compound  space group  system  theory  bulk modulus B [GPa]  experimental value
MnGe2O6  P42/mnm, no. 136  -  r²SCAN  253  -
MgFeSb4O12  Cmmm, no. 65  -  r2SCAN+U  192  -
Zr5Ga2Sb2  Cmce, no. 64  -  r²SCAN  110  -
Lu2MoFe3  P63/mmc, no. 194  -  r²SCAN  105  -
MgZnTc2O6  R3, no. 146  -  r²SCAN  209  -
Cu3MgCo8O16  C222, no. 21  -  r2SCAN+U  208  -
Zr3Co2Pd2Sn3  I-4m2, no. 119  -  r²SCAN  134  -
Ca11Fe2O14  P-3m1, no. 164  -  r2SCAN+U  122  -
foordite tin niobate  -  -  r²SCAN  112  -
CuMn2O4 (copper manganite)  P-1, no. 2  -  r2SCAN+U  145  CuMn2O4 (Fd-3m): bulk modulus 198 GPa
BaGe2  P-3m1  -  r²SCAN  48  -
Zr3RuB4  Pmmm  -  r²SCAN  224  -
Ag4CdFe2HfO8  C2/m, no. 12  -  r²SCAN  131  -
NaFeSe2  P1, no. 1  -  r2SCAN+rVV10  28  -
Ti4VN4  I4/m  no spin  r²SCAN  254  -
Fe2NF3  P21/c, no. 14  -  r2SCAN+U  64  -
Ca2FeN3  C2/c, no. 15  -  r²SCAN  102  -
CrVO4-type titanium(III) phosphate  -  -  r2SCAN+U  106  bulk modulus 72 GPa (single crystal, room-temperature X-ray diffraction under pressure)
NaSbO3 (sodium antimonate)  Fd-3m, no. 227  -  r²SCAN  127  -
B28C3  P1  -  r²SCAN  236  -
Na2Ni3TiO6  C2/m, no. 12  -  r²SCAN  156  -
Mn4BeAlB4  Pmma, no. 51  -  r²SCAN  139  -
KMnCl3 (potassium manganese chloride)  Pnma, no. 62  -  r2SCAN+U+rVV10  36  -
YPO4  Cmcm  -  r²SCAN  75  YPO4 (zircon, I41/amd): bulk modulus 149 GPa (300 K, synchrotron powder XRD)
Co2Fe4O9  P-3c1, no. 165  -  r²SCAN  219  -
Sr7Sc2Hf4V2As2O17  I4/mmm  -  r²SCAN  127  -
Cu4MgRh3O8  R-3m, no. 166  -  r²SCAN  166  -
MgWB4  P6/mmm  -  r²SCAN  222  -
Mn3AlC  Pm-3m, no. 221  -  r²SCAN  116  -
Mn2Hf(CN2)N2  P2/c  -  r²SCAN  159  -
Y2CuO4  I4/mmm, no. 139  -  r2SCAN+U  160  -
LiVO2  I41/amd, no. 141  -  r2SCAN+U  156  -